DFT results

crystal & symmetry & case & functional & volume [Å3/atom] & experimental value \\
\hline
rhombohedral AsBiPbSn & R3m & - & DFT (PBE) & 36.4 & - \\
hP12-B$_2$W & P6$_3$/mmc & (10$\bar{1}$0) plane strained biaxially by -2.4% & r2SCAN meta-GGA & 8.8 & unstrained B2W (P63/mmc): volume = 8.91 Å³/atom (diffraction) \\
trigonal AlIn$_6$SnZr$_{10}$ & P$\bar{3}$1m & - & TPSS & 21.9 & - \\
Sn2S3Se & Cm & Cm order with 33% unlike pairs & DFT-LDA & 22.4 & - \\
tetragonal CdO & P4$_2$/mnm & - & r2SCAN meta-GGA & 17.0 & CdO (Fm-3m): volume = 12.95 Å³/atom (diffraction) \\
rhombohedral Al$_8$C$_3$N$_4$ & R$\bar{3}$m & under 2.5 GPa pressure & DFT (PBEsol) & 10.9 & Al8C3N4 (R-3m) at ambient pressure: volume = 10.93 Å³/atom (diffraction) \\
ZnCdSn2O6 & Cm & -1.5% uniaxial strain along [001] & SevenNet-l3i5 (machine-learned potential) & 13.8 & - \\
monoclinic ordered Mg$_{0.5}$Hg$_{0.5}$Se$_{0.25}$Te$_{0.75}$ & Cm & - & PET-OMAD-S (machine-learned potential) & 32.2 & - \\
rhombohedral ordered W$_{0.5}$Mo$_{0.5}$ & R$\bar{3}$m & under 6 GPa pressure & MACE-MPA-0 (machine-learned potential) & 16.0 & - \\
monoclinic ordered Hf$_{0.5}$Zr$_{0.25}$Ti$_{0.25}$O$_2$ & Cm & (010) plane strained biaxially by -3% & SevenNet-0 (machine-learned potential) & 13.3 & - \\
tetragonal Ge$_2$W & I4/mmm & - & DFT (PBE) & 15.5 & - \\
monoclinic BGa$_2$InN$_4$ & Cm & under 20 GPa pressure & DFT (PBEsol) & 9.9 & - \\
tetragonal Ba$_2$O$_6$TaTi & P4/mmm & (100) plane strained biaxially by +2% & DFT (PBE) & 13.9 & - \\
tetragonal Al$_4$Ni$_3$Pt & P4/mmm & (001) plane strained biaxially by +1.6% & DFT-LDA & 12.1 & - \\
trigonal B$_2$InN$_2$P & P3m1 & - & rev-vdW-DF2 & 10.3 & - \\
monoclinic ordered W$_{0.5}$Mo$_{0.5}$SSe & Pm & (001) plane strained biaxially by +3% & PBE+D3(BJ) & 19.4 & - \\
CaZrC4 & P-1 & P-1 order with 50% unlike pairs & DFT (PBEsol) & 12.7 & - \\
trigonal C$_5$Si$_4$Ta & P3m1 & - & r2SCAN meta-GGA & 11.1 & - \\
trigonal O$_4$SiTi & P$\bar{3}$m1 & - & r2SCAN meta-GGA & 20.2 & - \\
tetragonal NbO$_8$Zr$_3$ & I4/mmm & under 1.5 GPa pressure & r2SCAN meta-GGA & 10.7 & - \\
InN & - & under 3 GPa pressure & PBE+D3 & 15.5 & InN (P63mc) at ambient pressure: volume = 15.39 Å³/atom (diffraction) \\
orthorhombic Cl$_3$CsCu$_2$ & Cmcm & (001) plane strained biaxially by +1.6% & DFT (PBEsol) & 26.1 & unstrained Cl3CsCu2 (Cmcm): volume = 26.35 Å³/atom (diffraction) \\
hexagonal ordered W$_{0.5}$Mo$_{0.5}$S$_2$ & P$\bar{6}$m2 & - & PBE+D3(BJ) & 17.4 & - \\
cubic BiCrPbSe$_6$Sr & F$\bar{4}$3m & - & DFT (PBE) & 28.6 & - \\